Computed values

Q: What does DFT-PBE give for Pr2VB2 (P42/mnm)?
A: The lattice constant a is 6.033 Å and the lattice constant c is 10.76 Å.

In experiments on ErS (Fm-3m), a = 5.442 Å (diffraction) and the density is 8.38 g/cm³.
Q: What does DFT-PBE give for ErS (Fm-3m) (remark: not the ground state)?
A: The lattice constant a is 5.570 Å, the density is 7.662 g/cm³, the mean distance to the nearest neighbour is 2.785 Å and the shortest distance from Er to another atom is 2.785 Å.

Q: What does DFT-PBE give for ZrSn<sub>3</sub>S<sub>8</sub> (R-3m, no. 166) (under uniaxial strain of -1% in the [0001] direction)?
A: The lattice constant a is 7.479 Å, the lattice constant c is 18.05 Å, the density is 4.010 g/cm³, the mean distance to the nearest neighbour is 2.596 Å, the shortest distance from S to its first shell of neighbours is 2.594 Å and the longest distance from S to its first shell of neighbours is 2.604 Å.

Q: What does DFT-PBE give for Co<sub>10</sub>B<sub>4</sub>CTe (I422, no. 97) (under biaxial strain of -2% in the (001) plane)?
A: The lattice constant a is 5.256 Å, the lattice constant c is 10.65 Å, the density is 8.718 g/cm³, the mean distance to the nearest neighbour is 2.032 Å, the shortest distance from C to its first shell of neighbours is 2.078 Å and the longest distance from C to its first shell of neighbours is 2.078 Å.

Q: What does DFT-PBEsol give for TaNbAsP (Pmm2, no. 25) (under uniaxial strain of +1.6% in the [010] direction)?
A: The lattice constant a is 3.335 Å, the lattice constant b is 3.451 Å, the lattice constant c is 11.39 Å, the density is 9.624 g/cm³, the mean distance to the nearest neighbour is 2.542 Å and the shortest distance from P to its first shell of neighbours is 2.509 Å.

Task: estimate the DFT-PBE result for InGaN<sub>2</sub> (Pmn2<sub>1</sub>, no. 31) (under uniaxial strain of +1% in the [010] direction).
Answer: lattice constant a 3.375 Å, lattice constant b 6.005 Å, lattice constant c 5.467 Å, density 6.371 g/cm³, mean distance to the nearest neighbour 2.018 Å and shortest distance from Ga to its first shell of neighbours 1.957 Å

Q: What does DFT-PBEsol give for TiCo<sub>6</sub>Ge<sub>6</sub> (P6/mmm, no. 191) (under biaxial strain of +2% in the (11-20) plane)?
A: The lattice constant a is 5.021 Å, the lattice constant c is 7.793 Å, the density is 8.309 g/cm³, the mean distance to the nearest neighbour is 2.447 Å, the shortest distance from Ge to its first shell of neighbours is 2.408 Å and the longest distance from Ge to its first shell of neighbours is 2.605 Å.

Q: What does DFT-PBEsol give for ReMn<sub>3</sub>Zn<sub>4</sub> (P4/mmm, no. 123)?
A: The lattice constant a is 6.186 Å, the lattice constant c is 2.753 Å, the density is 9.655 g/cm³ and the mean distance to the nearest neighbour is 2.560 Å.

Q: What does DFT-PBEsol give for Au4NF (P-43m) (at 5 GPa) (remark: doubtful)?
A: The lattice constant a is 4.733 Å, the mean distance to the nearest neighbour is 1.992 Å and the shortest distance from Au to its first shell of neighbours is 1.963 Å.

Q: What does DFT-r2SCAN give for Sr2ZrSnO6 (Fm-3m)?
A: The lattice constant a is 8.214 Å, the density is 5.767 g/cm³ and the mean distance to the nearest neighbour is 2.215 Å.

Task: estimate the DFT-PBEsol result for a 2D form of GeSe (uniaxial Δa/a<sub>0</sub> = +2.25%, with a the shortest lattice vector).
Answer: lattice constant a 4.030 Å, lattice constant b 4.003 Å, mean distance to the nearest neighbour 2.497 Å, height between the outermost atoms 2.652 Å, shortest distance from Se to its first shell of neighbours 2.497 Å and longest distance from Se to its first shell of neighbours 2.699 Å

Q: What does PBE+U give for SrLa<sub>2</sub>MnO<sub>5</sub> (I4/mcm, no. 140)?
A: The lattice constant a is 6.895 Å and the lattice constant c is 11.78 Å.

Q: What does DFT-PBE give for SrCaAl2O6 (P4/mmm) (+0.75% uniaxial strain along [001])?
A: The lattice constant a is 5.360 Å, the lattice constant c is 3.818 Å, the density is 4.204 g/cm³, the mean distance to the nearest neighbour is 2.054 Å, the shortest distance from O to its first shell of neighbours is 1.895 Å and the longest distance from O to its first shell of neighbours is 1.909 Å.

Q: What does rev-vdW-DF2 give for SnReS4 (P3m1) (at 0.5 GPa)?
A: The lattice constant a is 3.519 Å, the lattice constant c is 11.33 Å, the density is 5.918 g/cm³, the mean distance to the nearest neighbour is 2.488 Å, the shortest distance from Re to its first shell of neighbours is 2.428 Å and the longest distance from Re to its first shell of neighbours is 2.431 Å.

Q: What does DFT-PBEsol give for a sheet of SnPtSe4?
A: The lattice constant a is 3.756 Å, the lattice constant b is 6.491 Å, the mean distance to the nearest neighbour is 2.538 Å, the height between the outermost atoms is 2.998 Å, the shortest distance from Se to its first shell of neighbours is 2.508 Å and the longest distance from Se to its first shell of neighbours is 2.702 Å.

Q: What does DFT-PBE give for LaAsTe<sub>3</sub> (P2<sub>1</sub>/m, no. 11) (under uniaxial strain of +1.5% in the [100] direction)?
A: The lattice constant a is 6.126 Å, the lattice constant b is 7.287 Å, the lattice constant c is 7.258 Å, the density is 6.290 g/cm³, the mean distance to the nearest neighbour is 2.773 Å and the shortest distance from As to its first shell of neighbours is 2.645 Å.